DFT results

| Formula | Symmetry | Case | Functional | Remark | Result | expt. |
|---|---|---|---|---|---|---|
| BrI2 | C2, monoclinic | +1% axial strain in the [100] direction | GLLB-SC | doubtful | direction-averaged hole mass m_h (harmonic mean) 1.029 m_0 | - |
| C10H8N2 | P21/c | - | HSE06+D3 | - | unit-cell parameter a 3.977 Å; lattice parameter b 9.211 Å; lattice parameter c 11.48 Å; crystal density 1.234 g/cm³; ⟨d_NN⟩ 1.163 Å; β angle of the conventional unit cell 89.77 ° | a = 3.975, b = 9.263, c = 11.591 Å (100 K, diffraction, on the paper's own axes) |
| NiN4H6O4 | C2/m | - | r2SCAN+rVV10 | - | volume per atom 8.9 Å^3/atom | - |
| CaGe4LaRu4 | P4/mmm, tetragonal | - | PBEsol | - | D(E) averaged from about 0.2 eV below to about 0.2 eV above E_F 0.499 states/eV per atom | - |
| Au5Ru4 | I4/mmm, tetragonal | - | SevenNet-l3i5 (machine-learned potential) | - | G_VRH 27.90 GPa; isotropic Young's modulus in the Voigt–Reuss–Hill (VRH) scheme 79.14 GPa; elastic stiffness coefficient c11 180.9 GPa; elastic stiffness coefficient c12 143.1 GPa; elastic stiffness coefficient c13 149.1 GPa; elastic stiffness coefficient c33 218.0 GPa | - |
| TaCoNi | Cmcm | - | PBEsol | - | bulk modulus B_0 253 GPa | - |
| ordered Sn0.5Ge0.5Se0.25Te0.75 | Pm, monoclinic | -0.8% axial strain in the [010] direction | r2SCAN0 | - | theoretical smallest direct gap 1.706 eV | - |
| ordered CdSi0.5Ge0.5P1.5Sb0.5 | P1, triclinic | constrained to the Cd2SiGeP3As lattice | TASK | - | theoretical band-gap energy 1.51 eV | - |
| Au4In3Sn3 | P3m1, trigonal | - | PBEsol | doubtful | D(E) averaged from about 0.2 eV below to about 0.2 eV above E_F 0.298 states/eV per atom | - |
| PtZn7 | Fm-3m | - | r2SCAN | - | D(E) averaged from about 0.2 eV below to about 0.2 eV above E_F 0.216 states/eV per atom | - |
| Ga4InIrNd | P4/mmm, tetragonal | - | SevenNet-l3i5 (machine-learned potential) | - | bulk modulus B_0 89 GPa | - |
| Hf3InO | Cmcm, orthorhombic | - | r2SCAN | - | unit-cell parameter a 3.264 Å; lattice parameter b 11.49 Å; lattice parameter c 9.384 Å; crystal density 12.57 g/cm³; ⟨d_NN⟩ 2.385 Å; shortest In nearest-neighbour distance 2.938 Å | - |
| BaCaSeTe | P2/m | Pm order with 67% unlike pairs | r2SCAN | - | configurational energy (R3m ordering taken as zero) 24.68 meV atom⁻¹ | - |
| 2H delafossite AlCuO2 | - | +0.8% axial strain in the [11-20] direction | GW (G0W0@PBEsol) | - | theoretical smallest direct gap 3.162 eV | - |
| RbAlP | C2/m | on the lattice of RbInP | PBEsol | - | bulk modulus B_0 14 GPa | - |
| O4PRb2Tl | Imm2, orthorhombic | - | r2SCAN | - | theoretical band-gap energy 4.19 eV | - |
| YbScRh2Te2 | P-4m2 | -1% biaxial strain in the (001) plane | HSE06 | 4f levels left out | theoretical band-gap energy 0.00 eV | - |
| CsCl-type IrTi | - | P = 8 GPa | r2SCAN+rVV10 | doubtful | avg. Fermi velocity v_F 3.006 10⁵ m/s | - |
| hexagonal WC | P-6m2 | +1.2% uniaxial strain along [1-100] | PBEsol | - | D(E) averaged from about 0.2 eV below to about 0.2 eV above E_F 0.149 states/eV per atom; ΔE vs. the undeformed cell 2.623 meV atom⁻¹; uniaxial tensile stress (negative in compression) 7.349 GPa; avg. Fermi velocity v_F 5.234 10⁵ m/s | - |
| ordered Zr0.5Ti1.5Ge | Fmm2, orthorhombic | +0.8% axial strain in the [100] direction | r2SCAN | - | D(E) averaged from about 0.2 eV below to about 0.2 eV above E_F 0.514 states/eV per atom; ΔE vs. the undeformed cell 0.762 meV atom⁻¹; uniaxial tensile stress (negative in compression) 1.710 GPa | - |
| MnNb5 | P4/mmm, tetragonal | +1% axial strain in the [100] direction | optB88-vdW | - | theoretical band-gap energy 0.00 eV | - |
| CS2 | P42/mnm, tetragonal | - | DD-r2SCANH | - | theoretical smallest direct gap 5.781 eV | - |
| MgTaOs2 | P4/mmm | - | r2SCAN | - | theoretical band-gap energy 0.00 eV | - |
| L21 Co2FeGe | - | - | PBEsol+DMFT | - | largest long-lived d-shell local moment in the paramagnetic state 2.572 Bohr magnetons; largest unscreened (instantaneous) d-shell local moment 2.760 Bohr magnetons | - |